* CrFeNi4O8 in C2/m: PBE+U ΔH$_f$ -1.42 eV atom⁻¹
* cubic SrF$_2$: PET-OMat-S (machine-learned potential) volume 16.8 Å³ per atom; vs measured: volume 15.54 Å³/atom (diffraction)
* orthorhombic perovskite BaTiO$_3$, (001) plane strained biaxially by +1%: GGA-PBEsol (remark: without LO-TO splitting) highest-frequency Γ mode without LO–TO splitting 505 cm^-1; vs measured: unstrained BaTiO3 (Amm2): highest zone-centre phonon 532 cm⁻¹ (Raman scattering)
* ordered Ba$_{0.5}$Sr$_{0.5}$O in R-3m, rhombohedral, (0001)-plane biaxial strain: -4.5%, cell clamped out of plane: GGA-PBE lowest Γ-point phonon frequency excluding acoustic modes (imaginary reported as negative) 86.39 cm^-1, average electronic part of the relative permittivity 4.175